First-principles data

compound  symmetry  system  experimental value  theory  remark  calculated lowest direct band-gap energy E_dir [eV]
ordered W0.5Mo0.5SSe  P-6m2, hexagonal  +0.5% biaxial strain in the (0001) plane  W0.5Mo0.5SSe (alloy, P63/mmc): optical gap 1.74 eV (nanostructure, UV-Vis absorbance)  r²SCAN+D3(BJ)-ATM  -  1.083
BiSbSe3  Cc, monoclinic  -  -  HSE06@PBE  -  1.609
KCuTiN2  P-4m2, tetragonal  -  -  PBE0  -  3.149
BiSb3Se3Te3  -  2D form, +1.2% biaxial strain in its plane  -  HSE06@PBE  -  1.240
YScB4N6  Cm, monoclinic  -  -  PBEsol0  -  4.040
ordered Sn0.75Ge0.25Te  R3m, rhombohedral  -  -  PBE0  -  0.935
Pb2SnTiO6  P4mm, tetragonal  -  -  PBE0  -  4.218
BaSrZr2O6  P4/mmm  at 3 GPa  -  HSE06@PBE  -  5.211
ScGe2SbS5  P3m1, trigonal  -  -  GW (G₀W₀@PBEsol)  -  1.019
SnGeO4  Cmmm  -1.2% uniaxial strain along [010]  -  HSE06@PBE  -  2.868
rutile SnO2  P42/mnm  +1.5% biaxial strain in the (110) plane, other dimensions held  unstrained SnO2 (P42/mnm): band gap 3.6 eV (bulk)  HSE06  -  2.063
Mg2SnGeO6  R3  +2% uniaxial strain along [11-20], other dimensions held  -  r²SCAN+rVV10  -  3.545
Na4B2O5  C2/c, monoclinic  +2% biaxial strain in the (100) plane, other dimensions held  -  r2SCAN  -  4.092
CdHgPBr  Pmm2  at 2 GPa  -  vdW-DF-cx  -  1.167
BaSrHf2O6  Pmm2  -  -  PBE0+D3(BJ)-ATM  -  6.034
Zn3N2O8  P21/c  -  -  SCAN  -  4.102
ScAlBN3  P3m1, trigonal  -  -  HSEsol  -  4.018
chalcopyrite lithium indium diselenide  -  -  LiInSe2 (Pna21): band gap 2.83 eV (298 K)  PBE0@PBE  -  3.136
lithium hydroxide (LiOH)  P4/nmm, tetragonal  -1.5% uniaxial strain along [100]  -  GW (G₀W₀@PBE)  -  7.511
ordered Al0.25In0.75P  P-43m, cubic  -  Al0.25In0.75P (alloy, P63mc): band gap 2.05 eV (nanostructure, 300 K, cathodoluminescence)  r²SCANh  -  2.068
ordered Sn0.5GeSi1.5N4  Pm, monoclinic  +1.2% biaxial strain in the (010) plane  -  HSE06@PBE  -  3.518
InCuAl2O4  P-6m2  -  -  LDA  doubtful: the gap is so narrow that the bands may be crossed or inverted  0.050
spinel cadmium indate  -  -  -  PBEsol  -  0.880
Pb4SnS5  I4/mmm, tetragonal  on the lattice of Pb4SnSe5  -  HSEsol  -  0.641
cotunnite-type calcium hydride  -  +4.5% shear strain between [001] and [100]  -  PBE0@PBE  -  5.644
wurtzite ZnSe  P63mc  -  band gap 2.8 eV (wurtzite, 300 K, direct)  HSE06@PBE  -  2.408
boron nitride (BN)  Fmm2, orthorhombic  -  BN (hexagonal (h-BN), P63/mmc): smallest direct gap 6.45 eV (film, doped, 300 K, photocurrent excitation spectroscopy)  vdW-DF-cx  -  4.381
MgCdZnO3  P3m1, trigonal  -  -  rSCAN  -  1.693
CdPbSSe  R3m, rhombohedral  +1.6% biaxial strain in the (0001) plane, other dimensions held  -  HSE06  -  1.363
WMoO6  Pmm2  -  -  PBEsol  -  0.631
lead metastannate (PbSnO3)  Pm-3m, cubic  on the lattice of BaSnO3  unstrained PbSnO3 (Fd-3m): band gap 2.8 eV (powder, UV-vis diffuse reflectance)  GW (G₀W₀@PBE)  -  2.527
alpha-molybdenum ditelluride  -  +1.5% biaxial strain in the (0001) plane, other dimensions held  unstrained MoTe2 (P63/mmc): smallest direct gap 1.03 eV (room-temperature photoluminescence)  HSE06@PBE  -  1.366